Simulation summary

DFT (r2SCAN) run on hexagonal Ga6Au3Sr2 (10-10) surface (P-62m), 13.6 Å thick finished: γ_surf = 0.82 J m⁻²
DFT (PBEsol) run on cubic BaF2 (Fm-3m) finished: mean atomic volume = 19.3 Å³/atom; vs experiment: volume 19.86 Å³/atom (diffraction)
r²SCAN+D3(BJ)-ATM run on trigonal Zr2O (P-3m1) finished: density of states N(E) averaged over approximately EF ± 0.4 eV = 0.311 states/eV per atom
DFT (PBEsol) run on Ti2Rh9Zn (P4/mmm) finished: density of states N(E) averaged over approximately EF ± 0.4 eV = 0.922 states/eV per atom